Computed values

cubic SrSnO₃ was studied in PBE, where its cell volume per atom equals 13.9 Å³ per atom. Measurements on SrSnO3 (Pnma) find a volume of 13.07 Å³/atom (diffraction).

Within MACE-MPA-0 (machine-learned potential), trigonal VMoTe₂ (space group P-3m1, #164) is found to have an elastic stiffness coefficient c44 of 65.31 GPa, a Poisson's ratio (Voigt–Reuss–Hill average) of 0.306, a polycrystalline P-wave velocity of 4.068 km/s, a transverse wave speed cT in a polycrystalline solid of 2.151 km/s and a θD^el of 257.0 K.

Within PBEsol, trigonal Si₆CGe₅ (space group P3m1, #156) ((0001)-plane biaxial strain: +3%, cell clamped out of plane) is found to have a density of electronic states g(E) within roughly 0.4 eV on either side of the Fermi level of 0.087 states/eV per atom and a ⟨σ∥⟩ (tension positive) of 5.592 GPa.

Within PBE, Ni2Cu3Al5 (space group P4/mmm) is found to have a cell volume per atom of 12.8 Å³ per atom.

tetragonal Rb₄HCl₃ (space group P4/mmm, #123) was studied in PBE (remark: without LO-TO splitting), where its maximum zone-center phonon frequency (no LO-TO splitting) equals 525 cm^-1.

Within r2SCAN+rVV10, SnGeSi2O8 (space group C2) is found to have a computed lowest direct bandgap of 3.989 eV.

Within PBE+D3, rhombohedral Ga₄TeSe₂S (space group R3m, #160) ((0001)-plane biaxial strain: +2.4%) (remark: doubtful: the gap is so narrow that the bands may be inverted) is found to have a hole conductivity effective mass (directional harmonic mean) of 0.184 mₑ.

tetragonal Fe₂Co₅Ni (space group P4/mmm, #123) (uniaxially strained by -1% along [001]) was studied in PET-OMat-S (machine-learned potential), where its cell volume per atom equals 11.0 Å³ per atom.

Within rev-vdW-DF2, hexagonal WTiS₂Te₂ (space group P-6m2, #187) is found to have a heat of formation of -0.66 eV atom⁻¹.

Within PBE, rhombohedral InGa₄AsSb₄ (space group R3m, #160) ((11-20)-plane biaxial strain: +0.5%) is found to have a lattice parameter a of 4.405 Å, a c-axis length of 54.18 Å, a calculated density of 5.250 g/cm³, an average nearest-neighbor distance of 2.660 Å, a shortest Ga–neighbor distance in the first coordination shell of 2.506 Å and a distance from Ga to its farthest first-shell neighbor of 2.704 Å.

monoclinic ZnSiN₂ (space group P2₁/c, #14) ((001)-plane biaxial strain: -1.5%) was studied in LDA, where its total energy per atom referenced to zero strain equals 5.336 meV per atom and its ⟨σ∥⟩ (tension positive) equals -5.474 GPa.

orthorhombic P₂S₅ (space group Fdd2, #43) was studied in LAK, where its computed band gap Eg equals 1.97 eV.

orthorhombic Ta₃CS₂ (space group Amm2, #38) was studied in rVV10, where its density of electronic states g(E) within roughly 0.4 eV on either side of the Fermi level equals 0.492 states/eV per atom.

monoclinic MgZnO₂ (space group Pm, #6) was studied in PBEsol (remark: doubtful), where its hole conductivity effective mass (directional harmonic mean) equals 0.776 mₑ.

Within PBE+D3(BJ), orthorhombic Au₂SO₄ (space group Fddd, #70) (remark: doubtful) is found to have a computed lowest direct bandgap of 1.255 eV.

alpha-cristobalite SiO2 (space group P41212) (+2% uniaxial strain along [001]) was studied in non-SCC DFTB (tight binding), where its softest optical mode frequency at q = 0 (negative if unstable) equals 13.13 cm^-1.

Within r²SCAN, La2ScAlO6 (space group C2/m) (+3% biaxial strain in the (100) plane) is found to have a distance from La to its farthest first-shell neighbor of 2.553 Å and a (100) out-of-plane strain of -2.090 %.

tetragonal W₈CoCuSi₂ (space group P422, #89) was studied in SevenNet-0 (machine-learned potential), where its heat of formation equals -0.09 eV atom⁻¹.

trigonal CdH₂O₂ (space group P-3m1, #164) was studied in rev-vdW-DF2, where its K0 equals 48 GPa. In the lab, it shows a bulk modulus of 37.6 GPa (powder, 300 K, X-ray diffraction in a diamond anvil cell).

hexagonal ScH₃O₃ (space group P6₃/m, #176) was studied in PBEsol, where its static dielectric constant ε0 equals 19.1.

Within PBE, SnCSi2O8 (space group C2) is found to have a G_VRH of 32.37 GPa and a Young's modulus E in the Hill approximation of 73.95 GPa.

hexagonal V₂WC₃ (space group P-62c, #190) was studied in LAK, where its density of electronic states g(E) within roughly 0.4 eV on either side of the Fermi level equals 0.766 states/eV per atom.

Within rev-vdW-DF2, rhombohedral Ga₂AsBr (space group R3m, #160) ((0001)-plane biaxial strain: -0.5%) is found to have a cell volume per atom of 28.1 Å³ per atom.

Within PBEsol, rhombohedral AgNbO₃ (space group R-3, #148) is found to have a cell volume per atom of 13.2 Å³ per atom. Experiment gives AgNbO3 (Pbcm) a volume of 12.15 Å³/atom (292 K, diffraction).

Within WC, L10 PtNi (at 4 GPa) is found to have a density of electronic states g(E) within roughly 0.2 eV on either side of the Fermi level of 1.915 states/eV per atom.

Within HSE03, a 2D sheet of GeSb₂Se₄ (remark: doubtful: the step to a band edge, which was taken from another method's bands, may not hold here) is found to have a computed band gap Eg of 0.36 eV.

Within WC, rhombohedral GeSb₂Se₂Te₂ (space group R-3m, #166) is found to have a computed band gap Eg of 0.00 eV.

spinel LiV₂O₄ (relaxed from Fd-3m) was studied in r²SCAN, where its net magnetization equals 0.43 μB/atom.

Within MACE-MPA-0 (machine-learned potential), orthorhombic ScInN₂ (space group Pmm2, #25) (remark: without LO-TO splitting) is found to have a maximum zone-center phonon frequency (no LO-TO splitting) of 570 cm^-1.

Within revPBE, cubic Na₂TaNbS₆ (space group Fm-3m, #225) is found to have a computed band gap Eg of 0.00 eV.

Within r²SCAN, orthorhombic GeSiCSn (space group Pmm2, #25) (at 12 GPa) is found to have a lattice parameter a of 3.144 Å, a b lattice parameter of 3.858 Å, a c-axis length of 5.368 Å, a calculated density of 5.902 g/cm³, an average nearest-neighbor distance of 2.055 Å and a shortest C–neighbor distance in the first coordination shell of 1.860 Å.

Within PBEsol, cubic Ge₃N₄ (space group I-43d, #220) ((111)-plane biaxial strain: -1.5%) is found to have a cell volume per atom of 11.0 Å³ per atom.